Computed values

TiCoSn (F-43m) | r2SCAN+D3 | a-axis length: 5.902 Å; vs measured: a = 6.009 Å (diffraction)
perovskite KCuF3 (I4/mcm) | PBE0 | a-axis length: 5.936 Å | unit cell dimension c: 7.837 Å; vs measured: a = 5.855, c = 7.852 Å (tetragonal distorted perovskite, X-ray diffraction)